A V(Ti) (q = 0) center (site 2 of 4) in Ti₆InBi (Amm2, orthorhombic) (32-atom cell) was studied in DFT-r2SCAN, where its density of states within about 0.4 eV of the Fermi level equals 1.192 states/eV per atom.
A V(Co) (q = 0) center (site 3 of 4) in Mn₄Co₈GaSi₃ (R3̄m, rhombohedral) (48-atom cell) was studied in DFT-r2SCAN, where its density of states within about 0.4 eV of the Fermi level equals 0.421 states/eV per atom, its spin polarisation near the Fermi level equals 41.46 %, its net spin moment of the cell equals 58.1 μB and its largest spin moment on one atom equals 3.301 μB.
Within HSE06+D3(BJ), a Sb(Bi) center (site 2 of 3) in Bi₂Te (P3̄m1, trigonal) (1 in 24) (remark: doubtful: it includes the strain energy of another functional's geometry) is found to have a substitution energy of 0.35 eV.
Within DFT-HSE06, Zn₅Se₃Te₂(112̄0) (R3m, rhombohedral) (6.2 Å film) is found to have an electron affinity of 3.30 eV.
Within PET-MAD-S 1.6 (machine-learned potential), InGa₄As₂Sb₃(112̄0) (R3m, rhombohedral) (4.3 Å film) is found to have a surface energy of 0.47 J/m².
Sc₃In₂AlN₆ (Pmm2, orthorhombic) was studied in DFT-HSE06, where its computed widest gap near the Fermi level equals 2.458 eV and its computed gap between filled and empty levels equals 2.458 eV.
Within DFT-PBEsol, Ga₄N₂PAs(010) (Cm, monoclinic) (7.1 Å film) is found to have a surface energy of 0.27 J/m².
Within DFT-r2SCAN, Co10Ni5Pt (Immm) is found to have a density of states within about 0.4 eV of the Fermi level of 0.888 states/eV per atom, a spin polarisation near the Fermi level of -69.77 %, a largest spin moment on one atom of 1.969 μB and an energy of mixing from Co5Pt3 and Co5Ni3 in the Cmmm structure of 0.785 meV/atom.
Within DFT-PBEsol, a neutral B interstitial in Y2CuCo3Ge4 (P-4m2) (30-atom cell) is found to have a density of states within about 0.4 eV of the Fermi level of 0.675 states/eV per atom, a spin polarisation near the Fermi level of -4.69 % and a largest spin moment on one atom of 0.469 μB.
Ga₂Te₅(101) (I4/m, tetragonal) (5.1 Å film) was studied in rSCAN, where its computed smallest direct gap equals 1.364 eV. When Ga2Te5 (I4/m) is measured, the smallest direct gap is 1.36 eV (film, optical absorption corrected for scattering).
Mg substituting for Bi in Cs2AgBiBr6 (Fm-3m) (1 in 4) was studied in LAK (remark: doubtful: it includes the strain energy of another functional's geometry), where its substitution energy equals -1.39 eV.
Within DFT (LDA), TiNbV(110) (P4/nmm, tetragonal) (6.7 Å film) is found to have a density of states within about 0.2 eV of the Fermi level of 1.595 states/eV per atom.
A (100) film of HfTi2Al2 (about 7 Å thick (on the ordered crystal's own axes), with Mg for the outermost Al) was studied in HSE12s (remark: doubtful), where its net moment equals 0.30 μB per atom.
Within AM05, a Te(Ga) (q = 0) center (next to 1 In, 1 Se and 2 Te) in a sheet of In₆Ga₂TeSe₇ (32-atom cell) (remark: doubtful) is found to have a computed widest gap near the Fermi level of 0.490 eV.
Within WC, Y₃Ru₂Zn(101) (P4/mmm, tetragonal) (12.9 Å film) is found to have a density of states within about 0.2 eV of the Fermi level of 0.653 states/eV per atom.
Within HISS, CoNiCu₂(112̄0) (P6̄m2, hexagonal) (4.9 Å film) is found to have a computed band gap of 0.00 eV.